When potassium rubidium thallium oxide (KRbTl2O2) (Cm) is calculated with r²SCAN, the unit cell dimension a is 13.36 Å, the unit-cell parameter b is 3.657 Å, the lattice parameter c is 6.337 Å, the theoretical density is 6.330 g/cm3, the mean distance to the closest neighbouring atom is 2.470 Å and the cell angle beta (conventional cell) is 106.7 deg.
When Hg3Zn5S5Se3 (P3m1) is calculated with r²SCAN, the unit cell dimension a is 3.989 Å, the lattice parameter c is 26.69 Å, the theoretical density is 5.985 g/cm3 and the mean distance to the closest neighbouring atom is 2.415 Å.
When RuCo2Ni2 (R-3m) (+0.8% biaxial strain in the (0001) plane) is calculated with r²SCAN, the unit cell dimension a is 2.556 Å, the lattice parameter c is 30.53 Å, the theoretical density is 9.698 g/cm3, the mean distance to the closest neighbouring atom is 2.484 Å, the minimum distance from Ru to its nearest neighbors is 2.556 Å and the longest center-to-vertex distance in the Ru coordination polyhedron is 2.576 Å.
When karelianite (V2O3) (+0.8% uniaxial strain along [0001]) is calculated with r²SCAN, the unit cell dimension a is 4.959 Å, the lattice parameter c is 14.12 Å, the theoretical density is 4.965 g/cm3, the mean distance to the closest neighbouring atom is 1.971 Å, the minimum distance from O to its nearest neighbors is 1.971 Å and the longest center-to-vertex distance in the O coordination polyhedron is 2.067 Å. In the lab, unstrained V2O3 (R-3c) shows a density of 4.87 g/cm³ (293 K). In the lab, unstrained V2O3 (corundum, R-3c) shows a = 4.954 Å (X-ray diffraction).
We ran r²SCAN on Mg3CdTeS3 (R3m) (-1% uniaxial strain along [11-20]) and found that its unit cell dimension a is 8.378 Å, its lattice parameter c is 10.20 Å, its theoretical density is 3.311 g/cm3, its mean distance to the closest neighbouring atom is 2.519 Å, its minimum distance from Mg to its nearest neighbors is 2.476 Å and its longest center-to-vertex distance in the Mg coordination polyhedron is 2.714 Å.
When cesium gold iodide (Cs5AuI4) (I4/mmm) is calculated with r²SCAN, the unit cell dimension a is 5.456 Å, the lattice parameter c is 38.45 Å, the theoretical density is 3.972 g/cm3 and the mean distance to the closest neighbouring atom is 3.800 Å.
We ran r²SCAN on AlP (P42/mnm) (-1.5% uniaxial strain along [001]) and found that its unit cell dimension a is 6.666 Å, its lattice parameter c is 3.835 Å, its theoretical density is 2.259 g/cm3, its mean distance to the closest neighbouring atom is 2.341 Å, its minimum distance from P to its nearest neighbors is 2.341 Å and its longest center-to-vertex distance in the P coordination polyhedron is 2.385 Å. When unstrained AlP (F-43m) is measured, the density is 2.42 g/cm³.
We ran r²SCAN on AgAlSnS4 (I-4) (+0.8% biaxial strain in the (001) plane) and found that its unit cell dimension a is 5.834 Å, its lattice parameter c is 10.00 Å, its theoretical density is 3.725 g/cm3, its mean distance to the closest neighbouring atom is 2.326 Å, its minimum distance from Sn to its nearest neighbors is 2.417 Å and its longest center-to-vertex distance in the Sn coordination polyhedron is 2.417 Å.
We ran r²SCAN on intermetallic SrIrZnCd (Cm) and found that its unit cell dimension a is 7.931 Å, its unit-cell parameter b is 4.604 Å, its lattice parameter c is 5.948 Å, its theoretical density is 7.801 g/cm3, its mean distance to the closest neighbouring atom is 2.746 Å and its average distance from Zn to its 6 nearest neighbors is 2.734 Å.
We ran r²SCAN on copper titanium telluride (Cu4TiTe4) (I-42m) (at 8 GPa) and found that its unit cell dimension a is 5.728 Å, its lattice parameter c is 11.73 Å, its theoretical density is 7.011 g/cm3, its mean distance to the closest neighbouring atom is 2.503 Å, its minimum distance from Cu to its nearest neighbors is 2.482 Å and its longest center-to-vertex distance in the Cu coordination polyhedron is 2.754 Å.
We ran r²SCAN on strontium magnesium titanium oxide (SrMg2Ti2O7) (Imm2) (-2% uniaxial strain along [100]) and found that its unit cell dimension a is 3.880 Å, its unit-cell parameter b is 16.61 Å, its lattice parameter c is 4.116 Å, its theoretical density is 4.305 g/cm3, its mean distance to the closest neighbouring atom is 1.968 Å and its minimum distance from Mg to its nearest neighbors is 1.973 Å.
We ran HSE06 on GePb2Si2C4Sn (P1) and found that its unit cell dimension a is 5.090 Å, its unit-cell parameter b is 6.033 Å, its lattice parameter c is 6.185 Å, its theoretical density is 7.379 g/cm3, its mean distance to the closest neighbouring atom is 2.048 Å and its minimum distance from Sn to its nearest neighbors is 2.192 Å.
When CuAg3Si2Se6 (P1) is calculated with HSE06, the unit cell dimension a is 6.606 Å, the unit-cell parameter b is 7.047 Å, the lattice parameter c is 7.067 Å, the theoretical density is 5.292 g/cm3, the mean distance to the closest neighbouring atom is 2.367 Å and the minimum distance from Se to its nearest neighbors is 2.222 Å.
When intermetallic Ta2NbIr (Fm-3m) is calculated with r²SCAN, the unit cell dimension a is 6.437 Å, the theoretical density is 16.11 g/cm3 and the mean distance to the closest neighbouring atom is 2.787 Å.
We ran HSE06 on cesium thallium vanadium selenide (Cs2TlVSe4) (I-42m) (-0.75% uniaxial strain along [110]) and found that its unit cell dimension a is 8.662 Å, its lattice parameter c is 7.828 Å, its theoretical density is 4.733 g/cm3, its mean distance to the closest neighbouring atom is 2.705 Å, its minimum distance from Se to its nearest neighbors is 2.271 Å and its longest center-to-vertex distance in the Se coordination polyhedron is 2.274 Å.
When intermetallic MgZr2Rh (P4mm) (at 6 GPa) is calculated with r²SCAN, the unit cell dimension a is 3.206 Å, the lattice parameter c is 7.238 Å, the theoretical density is 6.910 g/cm3, the mean distance to the closest neighbouring atom is 2.812 Å, the longest center-to-vertex distance in the Rh coordination polyhedron is 2.727 Å and the (V − V0)/V0 is -5.438 %.